Crystal  Space group  System  Theory  Remark  Result  lab value
HfSSe  -  two-dimensional crystal  PBE  -  cell length a 3.709 Å; average nearest-neighbor distance 2.600 Å; height difference Δz between the highest and lowest atoms 3.023 Å; Se–neighbour distance averaged over the 3 closest atoms 2.690 Å  -
spinel CoCr2O4  Fd-3m  -  r2SCAN0  -  calculated width of the largest electronic gap close to EF 5.115 eV; calculated highest occupied to lowest unoccupied eigenvalue gap 5.115 eV; largest local spin magnetic moment μ_spin 2.897 μ_B  band gap 2.5 eV (single crystal, 10 K, optical conductivity onset from reflectivity)
HfTiSi4  Amm2  -  PET-MAD-S 1.6 (machine-learned potential)  -  polycrystalline shear modulus in the Voigt-Reuss-Hill approximation 97.05 GPa; modulus of elasticity (Hill average) 233.3 GPa  -
cadmoselite (CdSe)  -  (10-10) face, film thickness 15.2 Å  WC  -  EA 4.7 eV  CdSe (wurtzite, P63mc): electron affinity 4.95 eV (300 K)
Ga2PAs  Cm  neutral As vacancy (site 1 of 2), 32-atom cell, from the pure elements  SevenNet-l3i5 (machine-learned potential)  -  defect formation energy 2.6 eV  -
ZrRuN2 (11-20) surface  R-3m  film thickness 5.0 Å  PET-OMat-S+D3(BJ) (machine-learned potential)  -  surface energy σ 3.3 J m-2  -
SnGeSSe (11-20) surface  R3m  film thickness 8.0 Å  HSE06@PBE  -  ionization potential 5.1 eV  -
Ga7Te10  R32  neutral V_Ga defect (site 1 of 3), simulation box of 34 atoms  optB88-vdW  doubtful: the moment doesn't fit the electron count, so bands are partly filled on this k-mesh  total spin magnetic moment of the cell 0.900 μ_B; largest local spin magnetic moment μ_spin 0.097 μ_B  -
Si4Ge3Sn  P3m1  -  rSCAN  -  N(E) within ~0.4 eV of EF 0.085 states/eV per atom  -
Ti2TaNbCo12  I4/mmm  -  PBEsol  -  density 9.955 g/cm3; average nearest-neighbor distance 2.496 Å; cell length a 5.031 Å; lattice parameter c 14.19 Å; Ta–neighbour distance averaged over the 12 closest atoms 2.528 Å; Nb–neighbour distance averaged over the 12 closest atoms 2.527 Å  -
InGaO3 (0001) surface  R-3  film thickness 18.8 Å  vdW-DF-C09  -  EA 4.7 eV  -
aktashite (Cu6Hg3As4S12)  -  -  PBEsol  -  E_form -0.2 eV/atom  -
wurtzite MgTe (11-20) surface  P6_3mc  film thickness 20.5 Å  HSE06@PBE  -  calculated energy gap 3.4 eV  bulk MgTe (β, wurtzite, P63mc): band gap 3.49 eV (direct)
PbB2GeO6  R-3  Bi substituting for Pb, 1 in 4  LDA  -  total spin magnetic moment of the cell 1 μ_B; largest local spin magnetic moment μ_spin 0.840 μ_B  -
MnCo2 (0001) surface  P-3m1  film thickness 17.6 Å  r2SCAN  doubtful  N(E) within ~0.2 eV of EF 1.465 states/eV per atom  -
AuAlC2N4  C2/m  -  PBE  doubtful  directional harmonic mean hole mass ⟨1/mh*⟩⁻¹ 0.886 mₑ  -
Pb5S3Se2  C2/m  neutral V_Pb defect (site 3 of 3), simulation box of 30 atoms  r2SCAN  -  average outward displacement of the defect's nearest neighbors 0.146 Å; largest host-atom relaxation distance 0.162 Å  -
Ti2N2O  Cmc2_1  -  AM05  doubtful  directional harmonic mean hole mass ⟨1/mh*⟩⁻¹ 1.777 mₑ  -
LaBi2Pb  P4/mmm  -  PBEsol  -  E_form -0.6 eV/atom  -
ZrBr3  P6_3/mcm  neutral B_i defect, in the zirconium-rich limit, using a cell of 24 atoms  MACE-MPA-0 (machine-learned potential)  doubtful: it includes the strain energy of another functional's geometry  defect formation energy 3.4 eV  -
Co3Se4  -  (001)-oriented slab, ca. 11 Å thick  LDA  -  work function Φ 5.3 eV  -
TiSiO4  C2  -  rev-vdW-DF2  doubtful: it includes the strain energy of another functional's geometry  E_form -3.0 eV/atom  -
Li3In  Fm-3m  -  PBEsol  -  cell length a 6.588 Å  -
LiSrTiH6  F-43m  Sn_Ti defect, sublattice concentration 1/4  SevenNet-l3i5 (machine-learned potential)  -  substitution energy 2.0 eV  -